Computed values

| Crystal | Space group | System | Method | Remark | Result | lab value |
|---|---|---|---|---|---|---|
| Cr1 F6 Li2 | P4$_{2}$/mnm | +1% uniaxial strain along [001] | PBEsol | - | largest spin moment on one atom 1.919 μB; energy relative to the unstrained cell 0.099 meV/atom; uniaxial stress, positive in tension 0.904 GPa | - |
| Ba1 Co1 Sn1 Te4 | I-4 | - | PBEsol | - | largest spin moment on one atom 2.026 μB | - |
| Co3 K2 O5 Rb2 | P-1 | - | PBE+U | - | largest spin moment on one atom 2.610 μB | - |
| Fe1 Ni1 O2 | C2/m | -0.5% uniaxial strain along [010] | LDA | - | largest spin moment on one atom 3.152 μB | - |
| Ca1 F8 Ni2 | I422 | - | r2SCAN | - | largest spin moment on one atom 1.000 μB | - |
| Fe1 Mn5 Sn2 | Amm2 | at 15 GPa | PBE | - | largest spin moment on one atom 1.713 μB | - |
| Ba1 Bi1 Co2 Sb1 | P4/nmm | - | PBE | - | largest spin moment on one atom 0.980 μB | - |
| Cu1 O4 Se1 | Cmcm | - | AM05 | - | largest spin moment on one atom 0.621 μB | Cu1 O4 Se1 (Pnma): ordered moment = 0.9 μB (for Cu, 7.2 K) |
| Co1 Cu1 Ti2 | P4/mmm | +6.75% shear strain between [100] and [001] | WC | doubtful | largest spin moment on one atom 0.434 μB | - |
| Cs2 F6 Mo1 Na1 | Fm-3m | - | r2SCAN | - | largest spin moment on one atom 1.720 μB | - |
| Ag1 Ni1 O2 Rb1 | Cccm | - | PBE+U | - | largest spin moment on one atom 1.760 μB | - |
| Cl3 Cs1 Ti1 | P6$_{3}$/mmc | - | r2SCAN | doubtful | largest spin moment on one atom 1.492 μB | - |
| Mn1 O3 Sn1 | R3c | -3% biaxial strain in the (0001) plane | PBEsol | - | largest spin moment on one atom 4.273 μB; energy relative to the unstrained cell 20.53 meV/atom; mean in-plane stress, positive in tension -9.080 GPa | - |
| Cu3 Fe2 Mn1 O6 | P-1 | - | PBE+U | - | largest spin moment on one atom 4.470 μB | - |
| Cd1 N2 O10 V2 | Fdd2 | - | PBE+U | - | largest spin moment on one atom 1.080 μB | - |
| Se5 Ta1 V1 | I4mm | at 1 GPa | PBEsol | doubtful | largest spin moment on one atom 0.000 μB | - |
| Mn1 S5 Zn4 | P3m1 | - | PBE | - | largest spin moment on one atom 4.120 μB | - |
| half-Heusler GdPtBi | - | - | PBE | - | largest spin moment on one atom 6.968 μB | ordered moment = 7.6 μB (half-Heusler (MgAgAs type), for Gd, 0 K, neutron powder diffraction) |
| NiO | R-3m | - | PBE | - | largest spin moment on one atom 1.363 μB | ordered moment = 2 μB (rhombohedral, for Ni, neutron diffraction) |
| Ag2 Fe3 O8 Te1 | P-1 | - | r2SCAN | - | largest spin moment on one atom 4.040 μB | - |
| Al1 Eu2 Pd2 | Fdd2 | - | PBE+U | - | largest spin moment on one atom 6.750 μB | - |
| Fe1 Mg3 Te4 | P-4m2 | +3.6% biaxial strain in the (110) plane | LDA | - | largest spin moment on one atom 2.748 μB; energy relative to the unstrained cell 8.104 meV/atom; mean in-plane stress, positive in tension 1.162 GPa | - |
| MgGdPtIn3 | Pmma | - | PBE+U | - | largest spin moment on one atom 6.980 μB | - |
| NiSO3 | Pnma | - | PBE+U | - | largest spin moment on one atom 1.800 μB | - |
| Bi2 Fe1 O6 Ru1 | R3 | +6.75% shear strain between [1-100] and [0001] | HSE03 | doubtful | largest spin moment on one atom 4.119 μB | - |
| corundum V$_{2}$O$_{3}$ | - | +4.5% shear strain between [0001] and [1-100] | LDA | - | largest spin moment on one atom 0.963 μB | unstrained V2O3 (R-3c): ordered moment = 1.2 μB (for V) |
| I1 Nd1 O1 | P4/nmm | at 8 GPa | PBE+D3(BJ) | - | largest spin moment on one atom 2.865 μB | - |
| HfTi2VO8 | Pm | - | BLYP | - | largest spin moment on one atom 0.981 μB | - |
| Ag3 Mo1 | Fm-3m | - | PBE | not the ground state | largest spin moment on one atom 0.757 μB | - |
| Ba2MnV2O9 | P21 | - | r2SCAN | - | largest spin moment on one atom 2.860 μB | - |
| Cs1 F5 Fe2 | C2/c | - | PBE+U | - | largest spin moment on one atom 3.780 μB | - |
| Sr2MnGe2O7 | P-421m | - | r2SCAN | - | largest spin moment on one atom 4.480 μB | ordered moment = 3.99 μB (for Mn, 2.5 K, neutron powder diffraction) |